First-principles data

* AgGaTe2 (silver gallium ditelluride) (space group #115), Pb-on-Ag substitution (Pb_Ag), site fraction 1/8: HSE computed largest spacing between adjacent energy levels near the Fermi level 0.522 eV, computed energy gap between occupied and unoccupied states 0.000 eV; vs expt.: undoped AgGaTe2 (chalcopyrite, I-42d): band gap 1.31 eV (300 K, direct)
* ordered In0.5Ga0.5S0.5Te0.5, neutral Te vacancy (V_Te) in a sheet, 36-atom supercell: GGA-PBEsol (remark: doubtful) CBM depth below vacuum 5.18 eV
* VRh3 (space group P63/mmc), (0001) surface, 6.4 Å film: r²SCAN E_surf 2.50 J/m2
* ordered In0.75Ga0.25As (space group #115): PBE0 computed largest spacing between adjacent energy levels near the Fermi level 1.032 eV, computed energy gap between occupied and unoccupied states 1.032 eV; vs expt.: In0.75Ga0.25As (alloy, F-43m): band gap 0.57 eV (12 K, band-to-band photoluminescence peak)
* K1 Rh1 Se2 (space group #166): r²SCAN E_form -0.87 eV per atom
* ordered Hf0.75Zr0.25SeTe (space group #156), P-on-Te substitution (P_Te) (site 2 of 4), site fraction 1/12: r²SCAN+D3(BJ) average DOS within approximately ±0.4 eV of the Fermi level 0.167 states/eV per atom
* ordered Cd0.4Hg0.6S0.4Te0.6 (space group #160), (11-20)-oriented surface, 8.8 Å thin film: HSE (remark: doubtful: it includes the strain energy of another functional's geometry) E_surf 0.12 J/m2
* Al4 Fe1 Sc2 Si2 (space group #139), neutral Ar in an interstitial position (Ar_i), 36 atoms per supercell, pure elements as reference: r²SCAN+rVV10 formation enthalpy 6.52 eV
* L10 CoNi, (110)-oriented surface, 3.4 Å thin film: r²SCAN+SOC computed bandgap energy 0.00 eV
* As1 In4 N3 (space group #156), neutral In vacancy (V_In) (site 2 of 4), 32 atoms per supercell, pure elements as reference: GGA-PBEsol (remark: doubtful) formation enthalpy 3.18 eV
* Pd1 Rh3 Y4 (space group #123): GGA-PBEsol average DOS within approximately ±0.4 eV of the Fermi level 0.516 states/eV per atom
* MgZn7SeTe7 (space group Cm), neutral Te vacancy (site 7 of 7), 32-atom cell: HSE computed largest spacing between adjacent energy levels near the Fermi level 2.088 eV, computed energy gap between occupied and unoccupied states 2.088 eV